Simulation summary

Calculations on Al5Si3Sr2 (space group P-4m2) with r²SCAN+rVV10 yield a volume of 21.0 Å³/atom.
Calculations on copper thiophosphate (Cu3PS4) (space group P-43m) with PET-OMAD-S (machine-learned potential) yield a volume of 16.8 Å³/atom. As measured, Cu3PS4 (Pmn21) has a volume of 17.52 Å³/atom (diffraction).
With PBEsol, we obtain for Ag3Cl6CuNa2 (space group C2) a volume of 25.0 Å³/atom.
Calculations on In2N (space group R-3m) with LDA yield a volume of 16.7 Å³/atom.